First-principles data

- Mo2Ru (P-3m1): r²SCAN volume 15 Å³ per atom
- Li2GeSSe2 (Imm2): TPSS (remark: doubtful: it includes the strain energy of another functional's geometry) formation energy -0.8 eV atom⁻¹
- GeO₂ (Ima2), +1% uniaxial strain along [100]: LDA computed smallest valence-to-conduction band gap at the same k-point 3.772 eV; vs measured: unstrained GeO2 (rutile, P42/mnm): band gap 4.68 eV (10 K, optical absorption)
- LaTi₂Zn (P4mm): rev-vdW-DF2 density of electronic states g(E) within roughly 0.2 eV on either side of the Fermi level 1.134 states/eV per atom, average electron speed at the Fermi level 2.931 10⁵ m/s
- VNi2Ag (P4/mmm): GGA-PBEsol softest optical mode frequency at q = 0 (negative if unstable) 110.7 cm⁻¹
- B₃AlP₃As (Amm2): HSE06 volume 14 Å³ per atom
- BaAg₃Si (R3m): LDA volume 22 Å³ per atom
- K₅PS (P4/mmm): r²SCAN density ρ 1.909 g cm⁻³, average nearest-neighbor distance 3.270 Å, lattice parameter along the a axis 5.355 Å, cell parameter along the c axis 7.841 Å, average distance from the K site to its first coordination shell 3.549 Å
- Mn₂FeGa (F4̄3m), -1% biaxial strain in the (001) plane: PET-OMat-S (machine-learned potential) volume 12 Å³ per atom
- Pb₂HgSnSe₄ (R3̄m): HSE06 formation energy -0.4 eV atom⁻¹
- TiV₂C₂ (C2/m): GGA-PBEsol (remark: doubtful: it relaxed to a cell whose proportions differ from the given one's by over 8%) volume 11 Å³ per atom
- LiCuSc₂S₄ (I4̄2m): optB88-vdW single-crystal elastic constant C33 59.17 GPa, single-crystal elastic constant C44 15.92 GPa, Voigt-Reuss-Hill Poisson ratio ν_VRH 0.413, polycrystalline longitudinal sound velocity 4.948 km/s, transverse sound velocity v_t of the polycrystalline aggregate 1.906 km/s, Θ_D (elastic) 230.1 K
- K₂RbYI₆ (R3): GGA-PBEsol formation energy -1.6 eV atom⁻¹
- Ca₂AuAs (Fm3̄m): r²SCAN Voigt-Reuss-Hill Poisson ratio ν_VRH 0.252, polycrystalline longitudinal sound velocity 4.030 km/s, transverse sound velocity v_t of the polycrystalline aggregate 2.319 km/s, Θ_D (elastic) 267.2 K
- MgCdSSe (R3m), -1.5% biaxial strain in the (0001) plane: PBEsol+D3 volume 24 Å³ per atom
- Hg2Zn4S3Se3 (P3m1), +2% uniaxial strain along [0001]: GGA-PBEsol strain-induced change in total energy 2.626 meV per atom, σ_uniaxial (tensile > 0) 1.874 GPa
- BaSr₃O₄ (Pm3̄m): HSE06+BSE refractive index n at 589 nm with electron-hole interaction 2.020
- BaSrO₄ (Cmmm): GGA-PBEsol (remark: doubtful: the cell and its end members may not have kept one structure) BaO₂–SrO₂ mixing energy (I4/mmm endmembers as reference) 28.52 meV per atom
- CdHg2Be2O5 (R3m): r²SCAN density ρ 8.390 g cm⁻³, average nearest-neighbor distance 1.835 Å, lattice parameter along the a axis 3.109 Å, cell parameter along the c axis 43.37 Å, ⟨d_NN⟩ (Be site, 4-fold coordination) 1.786 Å
- Sc₂YN₃ (Cmcm): HISS+SOC computed band-gap energy 1.5 eV
- Y2TiInN (P4/mmm): GGA-PBEsol (remark: without LO-TO splitting) highest optical phonon frequency at Γ 470 cm⁻¹
- Cu2CdTiS2Te2 (Fmm2), at 2 GPa: r²SCAN (remark: without LO-TO splitting) highest optical phonon frequency at Γ 405 cm⁻¹
- CoCuNi₂ (P2/m): GGA-PBEsol density ρ 9.399 g cm⁻³, average nearest-neighbor distance 2.459 Å, lattice parameter along the a axis 4.259 Å, lattice parameter b 2.460 Å, cell parameter along the c axis 8.215 Å, conventional unit-cell parameter β 100.1 °
- MgAl₂SnO₆ (R3), +1.5% biaxial strain in the (0001) plane, other dimensions held: HSE06+BSE refractive index n at 589 nm with electron-hole interaction 1.926